First-principles data

According to PET-MAD-S 1.6 (machine-learned potential), In$_{4}$GaN$_{4}$As (I$\bar{4}$m2) has an E$_{f}$ of -0.1 eV/atom.
At the GGA-PBEsol level, NaInAs (C2/m) shows an E$_{f}$ of -0.3 eV/atom.
At the mBEEF level, Hf5Cd4Al (P4/mmm) (+0.5% biaxial strain in the (001) plane) shows an electronic density of states near the Fermi level (within about 0.2 eV) of 0.861 states/eV per atom.
At the rVV10 level, C$_{6}$F$_{8}$O$_{4}$ (P$\bar{1}$) (pressurized to 3 GPa) shows a volume per atom of 10 Å^3/atom.
At the HSE level, Sc$_{4}$FeZn (P4/mmm) shows an E$_{f}$ of -0.1 eV/atom.
According to HSE, ordered VS$_{0.5}$Se$_{1.5}$ (Pmn2$_{1}$) has a computed band gap of 0.0 eV.
At the TM level, PuO (R$\bar{3}$m) (uniaxially strained by +2.4% along [1$\bar{1}$00]) shows a largest atomic spin magnetic moment of 4.828 μ_B.
According to r²SCAN, Ba$_{4}$AsS$_{3}$ (Pm$\bar{3}$m) (biaxially strained by +2.4% in the (111) plane) has a volume per atom of 35 Å^3/atom.
At the optB88-vdW level, BaCu2O2 (I41/amd) (+3% uniaxial strain along [001]) shows a volume per atom of 17 Å^3/atom. Experimentally, unstrained BaCu2O2 (I41/amd) has a volume of 16.48 Å³/atom (diffraction).
According to GGA-PBEsol, Ca$_{2}$Ni$_{4}$AgP$_{3}$ (P$\bar{4}$m2) (remark: doubtful) has an electronic density of states near the Fermi level (within about 0.2 eV) of 0.500 states/eV per atom.
At the r²SCAN level, Ag$_{3}$TlGa$_{2}$Se$_{6}$ (I$\bar{4}$) shows a volume per atom of 26 Å^3/atom.
According to DFT-LDA, YGaO3 (P4mm) has a conduction-band effective mass of 0.33 mₑ.
At the PET-OMAD-S (machine-learned potential) level, YGaN$_{2}$ (P3m1) (using the InGaN$_{2}$ cell parameters) shows a polycrystalline shear modulus in the Voigt-Reuss-Hill approximation of 18.74 GPa, an isotropic Young's modulus in the Voigt–Reuss–Hill (VRH) scheme of 54.33 GPa, an elastic stiffness constant C$_{11}$ of 225.9 GPa, an elastic stiffness constant C$_{12}$ of 158.8 GPa, an elastic stiffness constant C$_{13}$ of 140.2 GPa and an elastic stiffness constant C$_{33}$ of 287.0 GPa.
At the BEEF-vdW level, Cu$_{2}$HgGeSe$_{3}$Te (Aem2) shows a computed band gap of 0.0 eV.
According to v2-sregTM, Ti$_{3}$NbN$_{2}$ (Imma) has an electronic density of states near the Fermi level (within about 0.4 eV) of 0.506 states/eV per atom.
According to r2SCAN+rVV10, NaNCO (Cmcm) (using the AgNCO cell parameters) has an avg. NN distance r$_{NN}$ of 1.526 Å and a mean Na-site bond distance (CN = 2) of 2.490 Å.